{"compound": "VNiSi", "space_group": "F-43m, #216", "system": "with the lattice vectors of TaNiSi", "method": "DFT (LDA)", "density of states within about 0.2 eV of the Fermi level [states/eV per atom]": 1.458, "mean Fermi velocity [10⁵ m/s]": 1.180, "spin polarisation near the Fermi level [%]": 82.99, "largest spin moment on one atom [μB]": 0.742}
{"compound": "Cd3B2Pb3C2", "space_group": "P-6m2", "system": "at 16 GPa", "method": "rVV10", "density of states within about 0.2 eV of the Fermi level [states/eV per atom]": 0.325}
{"compound": "CsCl-type CaTl", "method": "DFT (r2SCAN)", "density of states within about 0.2 eV of the Fermi level [states/eV per atom]": 0.451, "mean Fermi velocity [10⁵ m/s]": 10.01}
{"compound": "VMoO5 (vanadyl molybdate)", "space_group": "Amm2, #38", "method": "DFT (PBE)", "density of states within about 0.2 eV of the Fermi level [states/eV per atom]": 0.357, "spin polarisation near the Fermi level [%]": 59.21, "largest spin moment on one atom [μB]": 0.392, "lab value": "VMoO5 (P4/n): ordered moment 0.41 μB (for V, 2 K, neutron powder diffraction)"}
{"compound": "CuSn3O4", "space_group": "P4/mmm", "method": "DFT (PBEsol)", "density of states within about 0.2 eV of the Fermi level [states/eV per atom]": 0.504, "largest spin moment on one atom [μB]": 0.000}
{"compound": "zinc-blende NbN", "space_group": "F-43m", "method": "r2SCAN+SOC", "density of states within about 0.2 eV of the Fermi level [states/eV per atom]": 0.656, "mean Fermi velocity [10⁵ m/s]": 3.801}
{"compound": "ZnSiN2 (zinc silicon nitride)", "space_group": "P-6m2, #187", "method": "vdW-DF", "density of states within about 0.2 eV of the Fermi level [states/eV per atom]": 0.316, "mean Fermi velocity [10⁵ m/s]": 4.151}
{"compound": "tetragonal WSi2", "space_group": "I4/mmm", "system": "-1.5% biaxial strain in the (100) plane", "method": "AM05", "density of states within about 0.2 eV of the Fermi level [states/eV per atom]": 0.086, "energy relative to the unstrained cell [meV/atom]": 10.87, "mean in-plane stress, positive in tension [GPa]": -8.877}
{"compound": "Ir2Cu", "space_group": "I4/mcm, #140", "system": "with the lattice vectors of Al2Cu", "method": "DFT (PBEsol)", "density of states within about 0.2 eV of the Fermi level [states/eV per atom]": 1.725, "Drude plasma energy (mean over directions) [eV]": 3.888, "Drude plasma energy (in the basal plane) [eV]": 3.306, "Drude plasma energy (along c) [eV]": 4.847, "resistivity times mean free path, ρλ (mean over directions) [10⁻¹⁶ Ω m²]": 9.153, "resistivity times mean free path, ρλ (in the basal plane) [10⁻¹⁶ Ω m²]": 10.84}
{"compound": "SnC (tin carbide)", "space_group": "Imm2, #44", "method": "DFT (LDA)", "density of states within about 0.2 eV of the Fermi level [states/eV per atom]": 0.265}
{"compound": "WV2CrN4", "space_group": "P-3m1, #164", "method": "revPBE", "density of states within about 0.2 eV of the Fermi level [states/eV per atom]": 0.391}
{"compound": "Na2Sb2O3S3", "space_group": "R3, #146", "method": "DFT (PBEsol)", "density of states within about 0.2 eV of the Fermi level [states/eV per atom]": 0.152}
{"compound": "RuCo", "space_group": "Pm, #6", "system": "biaxial ε_∥ = +0.75%, (001) plane", "method": "DFT (PBEsol)", "density of states within about 0.2 eV of the Fermi level [states/eV per atom]": 1.363, "spin polarisation near the Fermi level [%]": -10.00, "largest spin moment on one atom [μB]": 1.478, "energy relative to the unstrained cell [meV/atom]": 2.679, "mean in-plane stress, positive in tension [GPa]": 4.642}
{"compound": "LiNiAl2", "space_group": "Fm-3m", "system": "at 4 GPa", "method": "MS2", "density of states within about 0.2 eV of the Fermi level [states/eV per atom]": 0.241, "mean Fermi velocity [10⁵ m/s]": 9.473}
{"compound": "ZrTi2VSi4", "space_group": "Pmmm, #47", "method": "DFT (r2SCAN)", "density of states within about 0.2 eV of the Fermi level [states/eV per atom]": 0.514}
{"compound": "BeMnSbCl", "space_group": "Cm", "method": "rev-vdW-DF2", "density of states within about 0.2 eV of the Fermi level [states/eV per atom]": 0.173, "largest spin moment on one atom [μB]": 3.976}
{"compound": "B11 ZrAg", "space_group": "P4/nmm", "method": "DFT (PBE)", "density of states within about 0.2 eV of the Fermi level [states/eV per atom]": 0.562, "mean Fermi velocity [10⁵ m/s]": 4.771}
{"compound": "ordered NiGe0.5Si0.5", "space_group": "P2_1/m, #11", "method": "DFT (r2SCAN)", "density of states within about 0.2 eV of the Fermi level [states/eV per atom]": 0.273}
{"compound": "Au2GaAl3", "space_group": "Pmmm", "system": "at 3 GPa", "method": "DFT (PBE)", "density of states within about 0.2 eV of the Fermi level [states/eV per atom]": 0.383}
{"compound": "Cd2Sn2S3Te", "space_group": "P3m1", "method": "DFT (PBEsol)", "density of states within about 0.2 eV of the Fermi level [states/eV per atom]": 0.067}
{"compound": "orthorhombic Ag3Sn", "method": "rSCAN", "density of states within about 0.2 eV of the Fermi level [states/eV per atom]": 0.271}
{"compound": "TiTe2 (titanium ditelluride)", "system": "nanosheet", "method": "WC", "remark": "doubtful", "density of states within about 0.2 eV of the Fermi level [states/eV per atom]": 0.491}
{"compound": "AgO (silver(II) oxide)", "space_group": "P4_2/mmc, #131", "system": "biaxial ε_∥ = +0.75%, (001) plane", "method": "DFT (r2SCAN)", "density of states within about 0.2 eV of the Fermi level [states/eV per atom]": 0.428, "mean Fermi velocity [10⁵ m/s]": 3.642, "energy relative to the unstrained cell [meV/atom]": 0.415, "mean in-plane stress, positive in tension [GPa]": 0.830}
{"compound": "YRu2Si2", "space_group": "I4/mmm, #139", "system": "under an applied pressure of 8 GPa", "method": "RPBE", "density of states within about 0.2 eV of the Fermi level [states/eV per atom]": 0.526}
{"compound": "Nd2CuO4-type La2PdO4", "method": "r2SCAN+rVV10", "remark": "doubtful", "density of states within about 0.2 eV of the Fermi level [states/eV per atom]": 0.265}
{"compound": "InTe (indium monotelluride)", "space_group": "P6_3/mmc, #194", "method": "PBE+D3(BJ)", "density of states within about 0.2 eV of the Fermi level [states/eV per atom]": 0.341, "energy relative to the R3m structure [meV/atom]": -11.30}
{"compound": "ScCd2NbO6", "space_group": "P4/mmm, #123", "method": "DFT (PBEsol)", "remark": "doubtful", "density of states within about 0.2 eV of the Fermi level [states/eV per atom]": 0.040}
{"compound": "NbTiSi4", "space_group": "Amm2, #38", "method": "DFT (LDA)", "density of states within about 0.2 eV of the Fermi level [states/eV per atom]": 0.419}
{"compound": "TiMoSe2Te2", "space_group": "P-6m2", "method": "PBE+D3(BJ)", "density of states within about 0.2 eV of the Fermi level [states/eV per atom]": 0.516}
{"compound": "L11 PtCu", "system": "under an applied pressure of 12 GPa", "method": "WC", "density of states within about 0.2 eV of the Fermi level [states/eV per atom]": 0.390, "mean Fermi velocity [10⁵ m/s]": 7.952, "enthalpy relative to the CsCl type structure [meV/atom]": -31.96}
{"compound": "LiC", "space_group": "F-43m", "method": "WC", "density of states within about 0.2 eV of the Fermi level [states/eV per atom]": 1.140, "mean Fermi velocity [10⁵ m/s]": 3.594}
{"compound": "Au2Cl3", "space_group": "R-3c", "method": "DFT (LDA)", "density of states within about 0.2 eV of the Fermi level [states/eV per atom]": 0.858}